crystal; symmetry; theory; volume per atom [Å³/atom]; observed
olivine Co2SiO4; -; DFT-r2SCAN; 10.4; volume 10.57 Å³/atom (diffraction)
eitelite Na2Mg(CO3)2; -; PBE+D3; 10.5; volume 10.52 Å³/atom (diffraction)
SbSBr; No. 62; vdW-DF-cx; 26.0; volume 26.01 Å³/atom (diffraction)
Ba5In4Te4S7; Imm2; vdW-DF-cx; 30.9; volume 31.43 Å³/atom (293 K, diffraction)
cubic Na2S; -; PET-MAD (a learned potential that was trained on r2SCAN), at its own relaxed structure and not DFT's; 23.0; volume 23.39 Å³/atom (diffraction)
Bi4Ge3O12; I-43d; r2SCAN0; 15.3; volume 15.22 Å³/atom (diffraction)
alpha-Fe2O3; R-3c; AM05; 9.6; volume 10.06 Å³/atom (diffraction)
skutterudite CoAs3; No. 204; HSE06+D3; 16.3; volume 17.26 Å³/atom (diffraction)
KInSe2; C2/c; DFT-PBE; 33.5; volume 31.17 Å³/atom (diffraction)
A15 Ti3Ir; Pm-3n; B3LYP; 16.0; volume 15.64 Å³/atom (diffraction)
melilite-type Ca2MgSi2O7; -; DFT (LDA); 12.2; volume 12.82 Å³/atom (348 K, diffraction)
rock-salt RbH; Fm-3m; revTPSS; 27.2; volume 27.35 Å³/atom (298 K, diffraction)